B2 ScPt (Pm-3m, cubic) by SevenNet-0 (machine-learned potential) -> atomic volume 18 Å³/atom; vs experiment: volume = 17.45 Å³/atom (diffraction)
AuGaO2 (P3m1) by PBE+D3(BJ) -> atomic volume 14 Å³/atom
PbSnSbCl (R3m, rhombohedral), (0001) in-plane biaxial strain of -1% by DFT-r2SCAN -> atomic volume 31 Å³/atom
Ba3ZrTi2O9 (Pmm2, orthorhombic), at 3 GPa by rigid-ion Morse (force field) (remark: doubtful) -> atomic volume 13 Å³/atom
SrBaOsO4 (I4mm, tetragonal) by MACE-MPA-0 (machine-learned potential) -> atomic volume 15 Å³/atom
zinc-blende SnC, at 12 GPa by DFT-PBE -> atomic volume 15 Å³/atom
hexagonal-diamond Ge, (10-10) in-plane biaxial strain of +3.6% by DFT-PBEsol -> atomic volume 24 Å³/atom; vs experiment: unstrained Ge (Fd-3m): volume = 22.64 Å³/atom (298 K, diffraction)
FeCo9 (Amm2, orthorhombic), uniaxial strain ∥ [010]: -2% by PET-OMat-S (machine-learned potential) -> atomic volume 11 Å³/atom
Cs5Sr2As3 (I4/mmm, tetragonal) by WC -> atomic volume 39 Å³/atom
WCrO6 (P2_1/m, monoclinic), (001) in-plane biaxial strain of +1% by rev-vdW-DF2 -> atomic volume 12 Å³/atom
Rb2CaSnIBr5 (Pmmm, orthorhombic) by DFT-PBEsol -> atomic volume 38 Å³/atom
KLaSn2O6 (I-42m, tetragonal) by MACE-MPA-0 (machine-learned potential) -> atomic volume 14 Å³/atom
ordered Sn0.5Ge0.5 (F-43m, cubic) by SCAN -> atomic volume 29 Å³/atom
Ti3Ir3Ge2Si (P3, trigonal) by DFT-PBEsol -> atomic volume 15 Å³/atom
ordered TiGe0.5Si1.5 (P2/c, monoclinic), (001) in-plane biaxial strain of +1% by DFT-r2SCAN -> atomic volume 15 Å³/atom
LaYS3 (P3m1, trigonal), uniaxial strain ∥ [0001]: +1.2% by DFT-PBE -> atomic volume 25 Å³/atom